r2SCAN predicts that La3P2Se (space group No. 12) has a volumetric mass density of 5.501 g/cc, an average distance from each atom to its closest neighbor of 2.996 Å and an avg. distance from Se to its 6 NNs of 3.090 Å. PBEsol predicts that KFeF6 (space group No. 166) has a polycrystalline shear modulus in the Voigt-Reuss-Hill approximation of 6.88 GPa, an E_VRH of 18.10 GPa, an elastic constant C11 of 25.57 GPa, an elastic constant C12 of 13.07 GPa, an elastic constant C13 of 8.55 GPa and an elastic constant C33 of 35.53 GPa. HSE06 predicts that Ca2SeH2 (space group No. 139) has a bulk elastic modulus of 51 GPa. PET-MAD-S 1.6 (machine-learned potential) gives NbRuZn2 (space group No. 123) (remark: without LO-TO splitting) a top zone-centre optical mode of 256 cm-1. HSE06 predicts that LiCuInAlTe4 (space group No. 82) has a cell volume per atom of 30.1 Å3/atom. MACE-MPA-0 (machine-learned potential) predicts that RbCeS2 (space group No. 166) has a lowest Γ-point phonon frequency excluding acoustic modes (imaginary reported as negative) of 65.10 cm-1. PBEsol gives Sn2SiGe3 (space group Cm) (remark: without LO-TO splitting) a top zone-centre optical mode of 370 cm-1. r2SCAN predicts that MnAg2AuS4 (space group I-42m) (+0.5% biaxial strain in the (001) plane) has a density of electronic states g(E) within roughly 0.2 eV on either side of the Fermi level of 0.487 states/eV per atom, a spin polarisation near the Fermi level of 51.02 %, a largest atomic spin magnetic moment of 3.053 μ_B, an E_strain of 0.106 meV atom⁻¹ and a mean in-plane stress σ_∥ (positive = tensile) of 0.126 GPa. vdW-DF-cx gives ReO3-type calcium hexafluorozirconate a formation energy per atom of -3.93 eV per atom. PBEsol predicts that Li2ZnAsS4 (space group No. 121) has a lowest Γ-point phonon frequency excluding acoustic modes (imaginary reported as negative) of 62.62 cm-1. PBEsol gives MgPt2In (space group No. 123) a density of electronic states g(E) within roughly 0.2 eV on either side of the Fermi level of 0.256 states/eV per atom, a polycrystalline shear modulus in the Voigt-Reuss-Hill approximation of 62.79 GPa, an E_VRH of 166.2 GPa, an elastic constant C11 of 217.7 GPa, an elastic constant C12 of 115.1 GPa and an elastic constant C13 of 132.3 GPa. r²SCAN+D3(BJ)-ATM gives VIr3Al2 (space group No. 123) a cell volume per atom of 13.4 Å3/atom. LDA predicts that MgCdHg2S4 (space group No. 6) has a calculated E_gap of 0.60 eV. HSE06 predicts that Mg2Ga (space group No. 129) (on the lattice of Mg2Si) has a density of electronic states g(E) within roughly 0.2 eV on either side of the Fermi level of 0.341 states/eV per atom. N12 gives SiN2 (space group Pa-3) (+1% uniaxial strain along [111]) a low-frequency dielectric constant of 11.3. DD-r²SCANH predicts that Mo3WO12 (space group No. 8) (at 6 GPa) has a calculated lowest direct band-gap energy E_dir of 2.765 eV. LDA gives Ca2AlO4 (space group I4/mmm) (remark: doubtful: it includes the strain energy of another functional's geometry) a formation energy per atom of -3.07 eV per atom. PBEsol gives AlIn3Ga2As2P4 (space group C2) a bulk elastic modulus of 71 GPa. r2SCAN predicts that TiTaSi2 (space group No. 26) has a density of electronic states g(E) within roughly 0.2 eV on either side of the Fermi level of 0.492 states/eV per atom. r2SCAN predicts that OsPt5 (space group No. 65) (remark: without LO-TO splitting) has a top zone-centre optical mode of 188 cm-1. LDA+U gives Rb2CaCl2Br2 (space group No. 139) an electron band mass of 0.38 mₑ. r2SCAN gives In4GaAs3Sb2 (space group No. 160) (+0.5% biaxial strain in the (11-20) plane) (remark: without LO-TO splitting) a top zone-centre optical mode of 220 cm-1. PBEsol gives KCO2H (space group No. 63) a formation energy per atom of -1.33 eV per atom. Experimentally, it has a formation enthalpy of -679.7 kJ/mol, or -1.409 eV/atom (298.15 K, critically evaluated thermochemical data). r²SCAN+D3(BJ) gives Bi4Se3STe2 (space group No. 6) (remark: doubtful) an electron band mass of 0.17 mₑ. WC predicts that ZnLaLuSiO6 (space group R3) has a calculated lowest direct band-gap energy E_dir of 4.654 eV. HSE06 predicts that Lu2RuNi3 (space group No. 166) has a formation energy per atom of -0.35 eV per atom. BEEF-vdW predicts that NbSnS2Se2 (space group No. 187) has a calculated E_gap of 0.00 eV. r2SCAN predicts that Sr4SSe3 (space group Pmmm) has a cell volume per atom of 30.0 Å3/atom. optB88-vdW predicts that InScTi2Ag2 (space group No. 107) (remark: doubtful: it includes the strain energy of another functional's geometry) has a formation energy per atom of -0.08 eV per atom. PET-OMat-S (machine-learned potential) gives B2NP (space group No. 115) (+2.4% biaxial strain in the (001) plane, other dimensions held) an E_strain of 16.46 meV atom⁻¹ and a mean in-plane stress σ_∥ (positive = tensile) of 11.95 GPa. r2SCAN gives BeSnSb2 (space group No. 122) a cell volume per atom of 28.2 Å3/atom. PBEsol predicts that Fe2Pd4CuPt (space group No. 65) (at 16 GPa) has a net magnetization of 0.93 μB per atom.